Computed values

## TiFe$_2$In (P4/mmm, #123), parallel (FM) spin order
PBEsol results
volume: 14 Å³ per atom

## C3H8ClNO4 (P21/c), at 3 GPa
rVV10 results
calculated smallest direct gap: 5.868 eV

## P (P4$_2$/mnm, #136)
LDA results
volume: 16 Å³ per atom
experiment: P (Cmce): volume = 19.03 Å³/atom (293 K, diffraction)

## Al$_7$P$_2$Bi$_3$Sb$_2$ (Cm, #8)
OFR2 results
remark: doubtful: it includes the strain energy of another functional's geometry
energy of formation: -0.2 eV per atom